Calculated properties

Compound; Space group; System; Functional; Remark; Result; experiment
Nb6PtPd; No. 123; with the lattice vectors of W6PtPd; DFT-PBE; -; DOS near EF (about ±0.2 eV) 1.172 states/eV per atom; -
FeNiSi2O6; R-3; +1% biaxial strain in the (0001) plane; MACE-MPA-0 (machine-learned potential); -; "E_strain 1.850 meV/atom; mean in-plane normal stress in the tension-positive convention 2.628 GPa"; -
tetragonal PbTiO3; No. 99; under uniaxial strain of -2.25% in the [001] direction, other dimensions fixed; DFT-PBE; without LO-TO splitting; highest Γ-point phonon frequency 738 1/cm; unstrained PbTiO3 (tetragonal perovskite, P4mm): highest zone-centre phonon = 626.8 cm⁻¹ (ceramic, 300 K, unpolarised Raman)
Sr2ZrSnO6; No. 87; (110) biaxial strain, ε∥ = +2%, ε⊥ = 0; DFT-PBE; doubtful; reciprocal of the direction-averaged inverse hole effective mass 2.096 m0; -
Ta3Al; No. 223; -; DFT (LDA); -; DOS near EF (about ±0.2 eV) 1.309 states/eV per atom; -
ordered MoSe1.5Te0.5; No. 156; (0001) biaxial strain, ε∥ = +1.6%, ε⊥ = 0; rev-vdW-DF2; -; "reciprocal of the direction-averaged inverse hole effective mass 1.085 m0; E_strain 6.567 meV/atom; mean in-plane normal stress in the tension-positive convention 3.050 GPa"; -
2H delafossite CuInO2; -; under biaxial strain of -3% in the (0001) plane; PET-OMAD-S (machine-learned potential); -; volume 13.1 Å^3/atom; unstrained CuInO2 (R-3m): volume = 13.60 Å³/atom (diffraction)
GeSiCSn; No. 25; -; rSCAN; -; "DOS near EF (about ±0.2 eV) 0.267 states/eV per atom; average Fermi velocity 8.599 10⁵ m/s"; -
In2O3; No. 60; (001) biaxial strain, ε∥ = +1.5%, ε⊥ = 0; DFT-PBE; -; "E_strain 5.739 meV/atom; mean in-plane normal stress in the tension-positive convention 5.044 GPa"; -
MgIr2Si; No. 225; -; MS2; -; calculated E_gap 0.00 eV; -
LaNi2Si2; No. 139; -; WC; -; DOS near EF (about ±0.2 eV) 0.768 states/eV per atom; -
CuIn2GeO6; P-6m2; -1.5% biaxial strain in the (11-20) plane; CHGNet 0.3.0 (machine-learned potential); -; "E_strain -1.773 meV/atom; mean in-plane normal stress in the tension-positive convention -0.822 GPa"; -
BN; -; 2D slab, εxx = +2.4%, other strain components zero, x ∥ shortest lattice vector; DFT (LDA); -; E_vac − E_VBM 6.14 eV; -
La2PbSnO6; No. 148; -; rSCAN; -; calculated E_gap 2.64 eV; -
NaSnSb; P4/nmm; -; DFT-PBEsol; -; calculated E_gap 0.00 eV; -
W2S3Se; Cm; -1% uniaxial strain along [010]; PBE+D3(BJ); -; "unit-cell parameter a 12.45 Å; lattice parameter b 3.156 Å; c 11.05 Å; mass density 8.399 g/cm^3; mean distance to the closest neighbouring atom 2.424 Å; shortest Se–neighbor distance in the first coordination shell 2.527 Å"; -
zinc-blende GaN; -; under biaxial strain of +1.5% in the (001) plane; DFT-PBE; without LO-TO splitting; highest Γ-point phonon frequency 507 1/cm; unstrained GaN (F-43m): highest zone-centre phonon = 552 cm⁻¹
SnSiO4; P21; -; DFT-PBEsol; -; "shortest O–neighbor distance in the first coordination shell 1.614 Å; maximum first-shell bond length around oxygen 1.642 Å"; -
HfW2MoN2; P4mm; -; SevenNet-0 (machine-learned potential); -; "second-order elastic constant C44 81.57 GPa; Poisson's ratio νH in the Hill approximation 0.364; polycrystalline longitudinal sound velocity 5.107 km s⁻¹; S-wave velocity of the polycrystalline material 2.362 km s⁻¹; Debye temperature from elastic constants 340.0 K"; -
YMnB3C; No. 55; -; DFT-PBE; -; maximum spin magnetic moment on a single atom 0.960 Bohr magnetons; -
YGaAlN3; No. 156; -; DFT-PBEsol; -; formation energy per atom -0.99 eV/atom; -
Al3As2Sb; Imm2; -; PET-MAD-S 1.6+D3(BJ) (machine-learned potential); -; softest optical mode frequency at q = 0 (negative if unstable) 76.95 1/cm; -
FeNi; R-3m; -; MS2; doubtful: it includes the strain energy of another functional's geometry; formation energy per atom 0.06 eV/atom; -
cubic perovskite BaTiO3; -; +1.5% strain applied along the [111] axis; DFT-PBE; -; calculated minimum vertical band gap 1.864 eV; unstrained BaTiO3 (Pm-3m): band gap = 3.41 eV (thermal gap from high-temperature equilibrium conductivity (above 600 C), conductivity minimum vs PO2)
TaIrCo2; No. 123; -; MS2; -; calculated E_gap 0.00 eV; -
SrPbHf2O6; No. 123; -; DFT-PBEsol; doubtful; reciprocal of the direction-averaged inverse hole effective mass 1.502 m0; -
L12 ScAl3; -; -; r2SCAN+SOC; -; "second-order elastic constant C44 80.16 GPa; Poisson's ratio νH in the Hill approximation 0.175; polycrystalline longitudinal sound velocity 8.032 km s⁻¹; S-wave velocity of the polycrystalline material 5.039 km s⁻¹; Debye temperature from elastic constants 641.8 K"; Poisson's ratio = 0.201
InSb; No. 216; with the lattice vectors of GaSb; PBE+D3; without LO-TO splitting; highest Γ-point phonon frequency 217 1/cm; unstrained InSb (zinc blende, F-43m): highest zone-centre phonon = 180 cm⁻¹ (Raman spectroscopy)
A15 V3Co; -; (001) biaxial strain, ε∥ = +1.6%, ε⊥ = 0; SevenNet-0 (machine-learned potential); -; "E_strain 7.617 meV/atom; mean in-plane normal stress in the tension-positive convention 5.774 GPa"; -
V3Mn; No. 65; +2.4% strain applied along the [001] axis; DFT-r2SCAN; -; DOS near EF (about ±0.2 eV) 0.966 states/eV per atom; -
CoB12C2; No. 166; -; DFT-PBE; -; volume 7.6 Å^3/atom; -
Mn2SeTe; P2/m; +1.5% uniaxial strain along [001]; DFT-HSE06; -; magnetic moment 0.00 Bohr magnetons per atom; -